fcc Au by revPBE → volume 18.3 A^3/atom; vs lab value: volume 16.96 Å³/atom (diffraction)
α-WO$_3$ in P4/nmm by DFT-PBE → volume 14.3 A^3/atom; vs lab value: volume 13.83 Å³/atom (diffraction)
diamond-cubic Ge in Fd-3m by DFT (LDA) → volume 22.3 A^3/atom; vs lab value: volume 22.64 Å³/atom (298 K, diffraction)
antiperovskite Co$_4$N by DFT-PBE → volume 10.3 A^3/atom
Ga2NP in Pmn21 by PET-OMat-S (machine-learned potential) → volume 15.9 A^3/atom
tetragonal ordered Hf$_{0.5}$Zr$_{0.5}$O$_2$ in P$\bar{4}$m2 by BLYP → volume 11.9 A^3/atom
diamond cubic Si in Fd-3m by DFT-PBE → volume 20.5 A^3/atom; vs lab value: volume 20.02 Å³/atom (298 K, diffraction)
cubic ZrPbO$_3$ by PBE+rVV10L → volume 14.5 A^3/atom; vs lab value: ZrPbO3 (Pbam): volume 14.25 Å³/atom (300 K, diffraction)